Formula & Symmetry & Case & Theory & Result & lab value \\
\hline
CsRbLa2O4 & P-6m2 & - & evGW@r2SCAN & calculated smallest valence-to-conduction band gap at the same k-point 5.293 eV & - \\
CrRu3 & Pm-3m & - & MS-PBEl & cell volume per atom 13.1 A^3/atom & - \\
Sn2BiNbO6 & R3 & +1.5% uniaxial strain along [11-20] & r2SCAN+rVV10 & cell volume per atom 17.6 A^3/atom & - \\
SnPt2S2Se4 & P3m1 & +1.2% uniaxial strain along [1-100] & r2SCAN+D3(BJ) & E_strained − E_unstrained 1.204 meV atom⁻¹; uniaxial stress σ (positive in tension) 1.502 GPa & - \\
rhombohedral graphite (carbon) & R-3m & - & r2SCAN+rVV10 & cell volume per atom 8.7 A^3/atom & volume 8.74 Å³/atom (diffraction) \\
SrPb2SnTe3S & Pm & -2% uniaxial strain along [100] & HLE17 & direction-averaged hole mass m_h (harmonic mean) 0.212 m_0 & - \\
SnInO4 & I-4m2 & - & optB88-vdW & near-Fermi-level density of states (DOS, window half-width ≈ 0.2 eV) 1.267 states/eV per atom & - \\
Pd8Ni3Pt & P1 & +1.6% uniaxial strain along [100] & optPBE-vdW & magnetization M 0.44 μB/atom & - \\